First-principles data

## NaCl-type tin arsenide, Ge_As center, on 1 of 16 sublattice sites
DFT (PBE) results
density of states within about 0.4 eV of the Fermi level: 0.391 states/eV per atom

## CsCl-type cesium iodide (space group Pm-3m), neutral V_I center, 32-site supercell
DFT (PBE) results
net spin moment of the cell: 0.931 μB
largest spin moment on one atom: 0.007 μB

## Bi2Sb4Se6Te3 (space group C2/m), isolated sheet, 2-layer-thick film
r²SCAN+D3(BJ) results
cleavage energy: 0.31 J/m2

## spinel cadmium chromium selenide
PBE+U results
net magnetic moment: 0.86 μB/atom
experiment: saturation moment per atom = 0.771 μB (spinel, 4 K)

## Ag-Co-Sn compound Ag3Co3Sn2 (space group R-3m), neutral V_Sn center, 32-site supercell
DFT (PBE) results
remark: doubtful
net spin moment of the cell: 14.99 μB

## Sc-Ti-Co compound ScTiCo4 (space group F-43m), neutral V_Co center, 24-site supercell
DFT (PBEsol) results
density of states within about 0.4 eV of the Fermi level: 1.303 states/eV per atom
spin polarisation near the Fermi level: -32.23 %
net spin moment of the cell: 9.882 μB
largest spin moment on one atom: 0.961 μB

## ordered GaAs0.25P0.75 (space group P-43m)
DFT (PBEsol) results
shear modulus (Hill average): 50.56 GPa
Young's modulus (Hill average): 125.6 GPa
energy of mixing from GaP and GaAs in the F-43m structure: 6.400 meV/atom
Poisson's ratio (Hill average): 0.242
Vickers hardness (empirical estimate): 7.635 GPa
longitudinal speed of sound in a polycrystal: 5.755 km/s

## ordered Sn0.5Ge0.5Sb(110) surface (space group I-42d), 5.7 Å thin film
PET-OMat-S (machine-learned potential) results
surface energy: 0.09 J/m2

## collapsed tetragonal CaFe2As2 (space group I4/mmm), neutral Fe vacancy, 25-atom cell, from the pure elements
MACE-MPA-0 (machine-learned potential) results
formation energy: 0.19 eV

## B2 FeRh (space group Pm-3m)
optB88-vdW results
density of states within about 0.2 eV of the Fermi level: 1.044 states/eV per atom
mean Fermi velocity: 2.931 10⁵ m/s
spin polarisation near the Fermi level: -79.93 %
largest spin moment on one atom: 3.153 μB
experiment: ordered moment = 3 μB (CsCl structure, for Fe, neutron scattering)

## InCu2Sb (space group P-6m2), (11-20) surface, 6.3 Å film
AM05 results
surface energy: 1.04 J/m2

## Li-Mg-Ga compound LiMg2Ga (space group Fm-3m), neutral Li_Ga center, 32-site supercell
DFT (LDA) results
density of states within about 0.4 eV of the Fermi level: 0.234 states/eV per atom

## ruthenium metal(0001) surface, 8.6 Å thin film
DFT (PBE) results
density of states within about 0.2 eV of the Fermi level: 1.278 states/eV per atom

## L10 AuCu (space group P4/mmm), (110) surface, 16.0 Å film
EAM (force field) results
surface energy: 1.42 J/m2

## ScHO2 (space group Cmc21), sheet, 2 layers
rev-vdW-DF2 results
cleavage energy: 0.80 J/m2

## IrO2 (space group P42/mnm), P substituting for O, 1 in 16
revPBE results
substitution energy: 2.19 eV

## alpha-gallium orthophosphate (space group P3121)
DFT (PBEsol) results
mean electron effective mass: 0.50 m_e

## orthorhombic lanthanum scandate, neutral V_Sc center, 40-site supercell
DFT (r2SCAN) results
net spin moment of the cell: 3 μB
largest spin moment on one atom: 0.309 μB

## In4P2AsSb (space group R3m), Mg_In center (next to 3 P and 1 Sb), on 1 of 16 sublattice sites
r²SCAN+D3(BJ) results
remark: doubtful: the moment doesn't fit the electron count, so bands are partly filled on this k-mesh
net spin moment of the cell: 0.556 μB
largest spin moment on one atom: 0.059 μB

## wurtzite MgTe (space group P63mc), I substituting for Te, 1 in 18
DFT (PBEsol) results
remark: doubtful
substitution energy: 1.26 eV

## gallite (copper gallium disulfide), (110) slab, 5.7 Å thin film
DFT (LDA) results
remark: doubtful: it includes the strain energy of another functional's geometry
surface energy: 0.74 J/m2

## In2NAs (space group P-4m2)
DFT (PBEsol) results
computed band gap: 0.00 eV

## zirconium hafnium titanium oxide (Zr2HfTiO8) (space group Immm)
DFT (PBE) results
energy of mixing from ZrTiO4 and ZrHfO4 in the Cmmm structure: 1.787 meV/atom

## indium aluminum nitride (InAl2N3) (space group P3m1), Si_Al center (site 2 of 4), on 1 of 12 sublattice sites
DFT (LDA) results
remark: doubtful: it includes the strain energy of another functional's geometry
substitution energy: 1.53 eV